Computed values

MoVSe₄ in P6̄m2, hexagonal; rev-vdW-DF2; volume per atom 20.3 Å3/atom
LiVSSe in Cm, monoclinic; GGA-PBEsol; volume per atom 15.9 Å3/atom
ordered Cd₀.₇₅Hg₀.₂₅Te in Pm, monoclinic; Stillinger-Weber (force field); volume per atom 33.9 Å3/atom
Ge₂Sb₂Te₅ in Cm, monoclinic; GGA-PBEsol; volume per atom 29.9 Å3/atom
rock-salt YAs, under 4.5 GPa; r²SCAN; volume per atom 23.5 Å3/atom [experimental value: YAs (Fm-3m) at ambient pressure: volume 24.21 Å³/atom (diffraction)]
HfZrTi2O8 in Amm2; GGA-PBE; volume per atom 10.8 Å3/atom
MoSi₄C₅ in P3m1, trigonal, +1.6% [112̄0] uniaxial strain; GFN1-xTB (tight binding); volume per atom 12.0 Å3/atom
Li₂Sr₂CTe in Pmn2₁, orthorhombic, -1.6% [100] uniaxial strain; GGA-PBEsol; volume per atom 21.6 Å3/atom
Cs₂CdPbBr₆ in Fm3̄m, cubic, -1% biaxial strain parallel to (001); PET-OMat-S (machine-learned potential); volume per atom 38.6 Å3/atom
AgPd₆AuSn₄ in C2/m, monoclinic, -2% biaxial strain parallel to (001); PET-OMAD-S (machine-learned potential); volume per atom 16.8 Å3/atom
NiSi in Pmmn, orthorhombic, -2.25% [100] uniaxial strain; PET-OMat-S (machine-learned potential); volume per atom 11.5 Å3/atom [experimental value: unstrained NiSi (Pnma): volume 12.15 Å³/atom (diffraction)]
SrSi₂ in P4₃32, cubic; r²SCAN; volume per atom 23.3 Å3/atom [experimental value: volume 23.04 Å³/atom (diffraction)]
ordered GaTe₀.₅Se₀.₅ in P3̄m1, trigonal, -3.6% [0001] uniaxial strain; r²SCAN+D4; volume per atom 26.9 Å3/atom
CuPb₄P₃ in P6̄m2, hexagonal, under 1 GPa; PET-OMat-S (machine-learned potential); volume per atom 26.0 Å3/atom
BeHgZn₂Te₄ in P4̄m2, tetragonal, Pmm2 ordering, 57% unlike pairs; PET-OMat-S+D3(BJ) (machine-learned potential); volume per atom 28.1 Å3/atom
SrPSe₃ in P2₁/c, monoclinic, +1.5% biaxial strain parallel to (001); GGA-PBE; volume per atom 28.2 Å3/atom [experimental value: unstrained SrPSe3 (P21/c): volume 26.68 Å³/atom (diffraction)]